Calculated properties

Task: estimate the GGA-PBEsol result for As2AuIn3Te2 in No. 115.
Answer: bulk modulus K 52 GPa

Task: estimate the GGA-PBEsol result for In4S4SeTe in No. 44.
Answer: bulk modulus K 17 GPa

Q: What does HSEsol give for CaGaSrZn in No. 216?
A: The bulk modulus K is 35 GPa.

Q: What does GGA-PBEsol give for Cd5HfMgO8 in No. 71?
A: The bulk modulus K is 126 GPa.

Q: What does r²SCAN give for InPt4Sn7 in No. 215?
A: The bulk modulus K is 107 GPa.

As measured, BTa (Cmcm) has a bulk modulus of 302 GPa (compression measurement).
Q: What does GGA-PBEsol give for CrB-type BTa?
A: The bulk modulus K is 303 GPa.

Q: What does HSE03 give for F6FrRu in No. 166?
A: The bulk modulus K is 11 GPa.

Q: What does PBE0 give for Br2CdCl2K2 in No. 139?
A: The bulk modulus K is 20 GPa.

Task: estimate the HISS+SOC result for SrAg2Se2 in P-3m1.
Answer: bulk modulus K 52 GPa

Task: estimate the r²SCAN result for Li2Na2SSe3Zn2 in No. 8.
Answer: bulk modulus K 38 GPa

Q: What does LDA give for CoPtSi in No. 216?
A: The bulk modulus K is 238 GPa.

Task: estimate the MACE-MPA-0 (machine-learned potential) result for AlCuPtZr in No. 216.
Answer: bulk modulus K 155 GPa

Task: estimate the GGA-PBEsol result for Cd2HgSTe2 in No. 156.
Answer: bulk modulus K 46 GPa

Q: What does Stillinger-Weber (force field) give for Hg5S2SeTe2 in No. 119?
A: The bulk modulus K is 51 GPa.

Task: estimate the PET-OMAD-S (machine-learned potential) result for Ag2Rb2SeTe in No. 187.
Answer: bulk modulus K 28 GPa

Q: What does GGA-PBEsol give for Nb3IrRu2 in P4/mmm?
A: The bulk modulus K is 255 GPa.

Q: What does PET-MAD-S 1.6 (machine-learned potential) give for Ca4InZn in No. 123?
A: The bulk modulus K is 25 GPa.

Q: What does GGA-PBEsol give for C3InNSi3 in No. 6?
A: The bulk modulus K is 200 GPa.

Task: estimate the PET-OMAD-S (machine-learned potential) result for Sn4Ge3Si3 in R3m.
Answer: bulk modulus K 56 GPa

Task: estimate the GGA-PBEsol result for Mg2Ga in P-62m.
Answer: bulk modulus K 48 GPa

Q: What does GGA-PBEsol give for Hf2TaTi8Zr in No. 12?
A: The bulk modulus K is 123 GPa.

Q: What does rVV10 give for TiAs2O6Cl2 in P-3?
A: The bulk modulus K is 15 GPa.

Q: What does MACE-MPA-0 (machine-learned potential) give for AsC2Hf4Sn in No. 187?
A: The bulk modulus K is 161 GPa.

Q: What does MACE-MPA-0 (machine-learned potential) give for AsCa2Cu2P in No. 187?
A: The bulk modulus K is 69 GPa.